Relaxed structures from a DFT study of Sr on B's site in BN (F-43m)

They can include metastable forms and reference structures, such as a clean host or a free molecule. Learned potentials proposed many of the starting structures, and made any amorphous part.

A periodic cell (B63N64Sr, charge +2, net moment 3 μB), relaxed in DD-RSH-CAM with forces of up to 0.16 eV/Å left:
128
Lattice="-7.2194 0 7.2194 0 7.2194 7.2194 -7.2194 7.2194 0" pbc="T T T"
B -3.61 3.609 0.015
Sr -7.223 7.219 0.06
B -3.617 1.808 1.812
B -5.411 3.602 1.812
B -1.81 3.615 1.812
B -3.604 5.409 1.812
N -2.707 2.705 2.702
N -4.514 4.513 2.702
N -6.327 6.327 2.688
N -8.112 8.11 2.689
B -3.611 0.008 3.613
B -5.406 1.812 3.6
B -1.809 1.807 3.609
B -7.211 3.608 3.613
B -3.611 3.609 3.607
B -0.01 3.61 3.613
B -9.033 5.406 3.633
B -5.412 5.41 3.609
B -1.814 5.405 3.6
B -7.22 7.218 3.614
B -3.609 7.209 3.613
B -5.407 9.031 3.634
N -4.512 2.707 4.508
N -6.315 4.513 4.507
N -2.709 4.51 4.507
N -8.122 6.316 4.509
N -4.515 6.313 4.507
N -9.925 8.124 4.507
N -6.317 8.121 4.509
N -8.125 9.924 4.507
B -5.345 0.002 5.348
B -7.217 1.873 5.348
B -0.004 5.344 5.348
B -1.875 7.215 5.348
B -3.6 1.812 5.406
B -9.03 3.633 5.411
B -5.407 3.619 5.406
B -1.814 3.598 5.405
B -10.805 5.408 5.411
B -7.217 5.418 5.415
B -3.621 5.405 5.405
B -9.02 7.222 5.415
B -5.42 7.215 5.415
B -7.223 9.019 5.415
B -3.634 9.028 5.411
B -5.41 10.803 5.411
N -6.317 2.708 6.319
N -8.122 4.514 6.314
N -4.513 4.512 6.31
N -9.924 6.317 6.314
N -6.318 6.316 6.314
N -2.71 6.315 6.319
N -11.73 8.121 6.319
N -8.122 8.121 6.314
N -4.516 8.12 6.314
N -9.926 9.925 6.309
N -6.318 9.923 6.314
N -8.123 11.728 6.319
B -7.215 3.623 7.217
B -3.61 3.609 7.21
B -9.02 5.418 7.222
B -5.417 5.416 7.216
B -10.816 7.223 7.218
B -7.22 7.218 7.218
B -3.625 7.214 7.217
B -9.023 9.021 7.216
B -5.42 9.019 7.222
B -12.554 9.103 7.24
B -1.876 9.094 7.219
B -7.224 10.814 7.217
B -9.104 12.554 7.24
B -5.344 12.562 7.219
N -8.111 2.704 8.112
N -9.926 4.512 8.123
N -6.315 4.513 8.121
N -11.735 6.327 8.113
N -8.122 6.316 8.12
N -4.515 6.314 8.121
N -9.925 8.123 8.121
N -6.318 8.12 8.12
N -2.706 8.11 8.113
N -8.124 9.924 8.12
N -4.514 9.924 8.123
N -11.682 9.976 8.127
N -9.977 11.681 8.126
N -6.328 11.733 8.113
N -13.245 8.412 8.368
N -8.413 13.246 8.367
B -5.404 3.633 9.032
B -7.221 5.416 9.02
B -3.634 5.403 9.032
B -9.022 7.217 9.021
B -5.418 7.22 9.02
B -10.805 9.034 9.032
B -7.219 9.021 9.021
B -9.036 10.804 9.031
B -12.559 7.254 9.088
B -14.405 9.098 9.088
B -7.255 12.559 9.087
B -9.099 14.403 9.088
N -8.124 4.512 9.925
N -9.926 6.315 9.925
N -6.317 6.316 9.924
N -8.123 8.121 9.925
N -4.514 8.122 9.925
N -9.926 9.924 9.929
N -6.316 9.925 9.925
N -11.733 11.732 9.929
N -11.686 8.13 9.97
N -13.528 9.971 9.97
N -8.132 11.685 9.97
N -9.973 13.527 9.97
B -5.409 5.408 10.807
B -7.22 7.218 10.816
B -9.031 9.029 10.807
B -10.829 10.828 10.832
N -8.118 6.32 11.731
N -9.959 8.128 11.7
N -6.322 8.116 11.732
N -11.732 9.926 11.734
N -8.13 9.957 11.7
N -13.529 11.699 11.7
N -9.927 11.73 11.734
N -11.7 13.528 11.699
N -8.387 8.384 13.262
N -13.271 13.27 13.26
N -9.962 9.96 13.531
N -11.697 11.695 13.53
